Calculations on a neutral sulfur-on-selenium antisite in Zn3S2Se [I-4m2] (30-atom supercell) with hybrid DFT (HSE06) yield a theoretical widest gap near the Fermi level of 2.892 eV and a theoretical gap between filled and empty levels of 2.892 eV.
Calculations on Co substituting for As in Sb2AsS2 [C2/m] (1 in 6) with hybrid DFT (HSE06) yield a theoretical widest gap near the Fermi level of 0.571 eV and a theoretical gap between filled and empty levels of 0.571 eV.
Calculations on a gallium substitutional on zinc in Sc2ZnO4 (scandium zinc oxide) [Fd-3m] (1 of 4 replaced) with hybrid DFT (HSE06) yield a theoretical widest gap near the Fermi level of 4.411 eV and a theoretical gap between filled and empty levels of 0.000 eV.
Calculations on a bismuth substitutional on niobium in tetragonal yttrium niobate (1 of 8 replaced) with GW (G0W0 from PBEsol) yield a theoretical widest gap near the Fermi level of 3.583 eV and a theoretical gap between filled and empty levels of 3.583 eV. Experimentally, undoped YNbO4 (monoclinic fergusonite, C2/c) has a band gap of 4.55 eV (powder, UV-vis diffuse reflectance).
With hybrid DFT (HSE06), we obtain for TiRuAl2 [F-43m] a theoretical widest gap near the Fermi level of 0.870 eV and a theoretical gap between filled and empty levels of 0.870 eV.
With HSE06+D3(BJ), we obtain for ZrTiSnSe6 (zirconium titanium tin selenide) [P3m1] a theoretical widest gap near the Fermi level of 0.417 eV and a theoretical gap between filled and empty levels of 0.417 eV.
With DFT (PBEsol), we obtain for an iron substitutional on manganese in FrMnF3 (francium manganese fluoride) [Pm-3m] (1 of 6 replaced) (remark: doubtful) a theoretical widest gap near the Fermi level of 1.289 eV.
Calculations on KB3S5 [P1] with M06-SX yield a theoretical widest gap near the Fermi level of 3.972 eV and a theoretical gap between filled and empty levels of 3.972 eV.
Calculations on an aluminum substitutional on tellurium in TeSe2 [C2] (1 of 8 replaced) with r²SCAN+rVV10 yield a theoretical widest gap near the Fermi level of 0.513 eV and a theoretical gap between filled and empty levels of 0.000 eV.
With DFT (r2SCAN), we obtain for a silicon substitutional on phosphorus (site 3 of 3) in B5P3AsSb [R3m] (1 of 12 replaced) a theoretical widest gap near the Fermi level of 0.648 eV and a theoretical gap between filled and empty levels of 0.000 eV.
Calculations on a neutral Rh-on-Li antisite in layered LiRhO2 [R-3m] (28-atom cell) with hybrid DFT (HSE06) yield a theoretical widest gap near the Fermi level of 2.017 eV, a theoretical gap between filled and empty levels of 2.017 eV, a net spin moment of the cell of 2 μB and a largest spin moment on one atom of 1.466 μB.
With DFT (PBEsol), we obtain for S substituting for Cl (site 3 of 3) in a sheet of VNICl3 (5.56% S) (remark: doubtful) a theoretical widest gap near the Fermi level of 0.669 eV.
With mBJ, we obtain for 6H-zinc sulfide a theoretical widest gap near the Fermi level of 3.760 eV and a theoretical gap between filled and empty levels of 3.760 eV. As measured, it has a band gap of 3.84 eV (6H).
Calculations on a neutral Se vacancy (site 2 of 3) in a sheet of Hf2Pt2S3Se5 (36-atom cell) with DFT (PBEsol) yield a theoretical widest gap near the Fermi level of 0.627 eV and a theoretical gap between filled and empty levels of 0.627 eV.
Calculations on P substituting for N in Sr2TaNO3 [Cmcm] (25% P) with BLYP yield a theoretical widest gap near the Fermi level of 0.652 eV and a theoretical gap between filled and empty levels of 0.652 eV.
With hybrid DFT (HSE06), we obtain for a neutral rubidium vacancy defect (10-fold site) in Rb2P3 (rubidium phosphide) [Fmmm] (30-atom supercell) (remark: doubtful: the moment doesn't fit the electron count, so bands are partly filled on this k-mesh) a theoretical widest gap near the Fermi level of 0.998 eV, a theoretical gap between filled and empty levels of 0.000 eV, a net spin moment of the cell of 0.764 μB and a largest spin moment on one atom of 0.087 μB.
Calculations on a vanadium substitutional on tin in wurtzite-stannite Ag2HgSnSe4 (1 of 4 replaced) with hybrid DFT (HSE06) yield a theoretical widest gap near the Fermi level of 0.962 eV, a theoretical gap between filled and empty levels of 0.962 eV, a net spin moment of the cell of 0.998 μB and a largest spin moment on one atom of 1.217 μB.
Calculations on a neutral helium interstitial defect in RbGeO6I [P312] (27-atom supercell) with OFR2 yield a theoretical widest gap near the Fermi level of 3.113 eV and a theoretical gap between filled and empty levels of 3.113 eV.
With DFT (PBEsol), we obtain for Rb4CuSi2O7 [P-1] (remark: doubtful) a theoretical widest gap near the Fermi level of 1.287 eV.
Calculations on FrY2F7 [Cmmm] with DD-PBE0 yield a theoretical widest gap near the Fermi level of 11.27 eV and a theoretical gap between filled and empty levels of 11.27 eV.
With r²SCAN+D3(BJ), we obtain for a neutral sulfur-on-gallium antisite (next to 1 In and 3 S) in ordered In0.75Ga0.25Se0.875S0.125 [P3m1] (48-atom supercell) a theoretical widest gap near the Fermi level of 0.800 eV and a theoretical gap between filled and empty levels of 0.000 eV.
Calculations on a neutral boron vacancy defect (3-fold site) in cesium octahydrotriborate [Cmcm] (72-atom supercell) with DFT-LDA yield a theoretical widest gap near the Fermi level of 4.181 eV and a theoretical gap between filled and empty levels of 0.211 eV.
Calculations on an arsenic substitutional on sulfur (site 1 of 2) in SnHgS2 (tin mercury sulfide) [P3m1] (1 of 18 replaced) with hybrid DFT (HSE06) yield a theoretical widest gap near the Fermi level of 0.858 eV and a theoretical gap between filled and empty levels of 0.000 eV.
Calculations on ordered CdSe0.2Te0.8 [Cm] with B3LYP yield a theoretical widest gap near the Fermi level of 1.577 eV and a theoretical gap between filled and empty levels of 1.577 eV. In the lab, CdSe0.2Te0.8 (alloy, F-43m) shows a band gap of 1.43 eV (photoluminescence).